According to DFT-PBEsol, CdSbP in C2 (+0.5% uniaxial strain along [100]) has a volume per atom of 25.8 Å3/atom.

At the PBEsol+D3(BJ)-ATM level, rhombohedral Ga3B2As4Sb in R3m shows a volume per atom of 19.3 Å3/atom.

At the SevenNet-0 (machine-learned potential) level, MgCu2SnSe4 in I-4 (+1.5% shear strain between [110] and [001]) (remark: without LO-TO splitting) shows a top zone-centre optical mode of 256 1/cm.

At the DFT (LDA) level, cubic Ir7Ru in Fm-3m shows a volume per atom of 13.9 Å3/atom.

At the DFT (r2SCAN) level, trigonal NbTaSiC3 in P3m1 shows a density of 7.267 g/cm³, an avg. NN distance rNN of 1.996 angstrom, a lattice parameter along the a axis of 3.261 angstrom, a c lattice constant of 8.385 angstrom and an average of the 4 shortest interatomic distances from the Nb site of 2.083 angstrom.

According to DFT (r2SCAN), monoclinic Ba4SbICl4 in Cm has a volume per atom of 39.0 Å3/atom.

At the rVV10 level, hexagonal Al3PtMg3Si2 in P-62m shows a ΔEf of -0.35 eV atom⁻¹.

As measured, ZrN (Fm-3m) has a plasma energy of 8.07 eV (at room temperature, by spectroscopic ellipsometry, on an epitaxial film), a plasma energy of 8.08 eV (film, Drude-Lorentz fit to a published dielectric function) and a plasma energy of 7.66 eV (film, 295 K, Drude-Lorentz fit to published optical spectra). At the r²SCAN+D3(BJ) level, cubic zirconium(III) nitride (-3% equibiaxial strain in (111)) shows an electronic DOS in a window of about ±0.2 eV centered on the Fermi energy of 0.301 states/eV per atom, a Fermi-surface average of vF of 10.40 10⁵ m/s, a Drude ħω_p (rms average over x, y and z) of 8.868 eV, an unscreened plasma energy in the basal plane of 8.929 eV, a Drude plasma frequency for light polarized along c of 8.745 eV and an orientationally averaged ρλ figure of merit of 6.925 10⁻¹⁶ Ω m².